First-principles data

LAK predicts that YTl2BiSe4 (P2/m) has a mean atomic volume of 31.7 Å³ per atom. DFT-PBEsol predicts that BiNi3 (Fmmm) has a mean atomic volume of 13.4 Å³ per atom. DFT-HSE06 gives SnAgZnBaGe (Imm2) a mean atomic volume of 24.6 Å³ per atom. DFT-PBEsol predicts that ZrAgGa (I4mm) has a mean atomic volume of 17.6 Å³ per atom. MACE-MPA-0 (machine-learned potential) predicts that Co2PdPt5 (I4/mmm) has a mean atomic volume of 14.6 Å³ per atom. r2SCAN+SOC predicts that Ga3InP2Sb2 (R3m) has a mean atomic volume of 25.8 Å³ per atom. GFN1-xTB (tight binding) gives TiSi3C4 (R3m) (at 16 GPa) a mean atomic volume of 10.5 Å³ per atom. DFT-PBEsol predicts that Al2PBi (Pmc21) has a mean atomic volume of 25.5 Å³ per atom. DFT-r2SCAN predicts that Cu3ScAl2O6 (C2/m) has a mean atomic volume of 10.8 Å³ per atom. DFT-r2SCAN predicts that Al4GeHfO10 (Amm2) (at 5 GPa) has a mean atomic volume of 10.2 Å³ per atom. MS-PBEl predicts that Sn4Pb (I4/m) has a mean atomic volume of 27.7 Å³ per atom. Measurements on unstrained Ga4SrO7 (C2/c) find a volume of 14.11 Å³/atom (diffraction). DFT-r2SCAN predicts that Ga4SrO7 (C2/c) (+0.8% uniaxial strain along [001]) has a mean atomic volume of 14.3 Å³ per atom. PET-OMat-S (machine-learned potential) gives CdBe5Te6 (P31m) a mean atomic volume of 24.6 Å³ per atom. PET-OMAD-S (machine-learned potential) gives Zn2AuCaSi (I4mm) (-2.4% uniaxial strain along [100]) a mean atomic volume of 18.0 Å³ per atom. DFT-r2SCAN gives Sn2Cu4Ti3 (P-62m) a mean atomic volume of 15.9 Å³ per atom. GFN1-xTB (tight binding) predicts that W3MoS3Se5 (P3m1) (+1% biaxial strain in the (0001) plane) (remark: doubtful: it relaxed to a cell whose proportions differ from the given one's by over 8%) has a mean atomic volume of 18.6 Å³ per atom.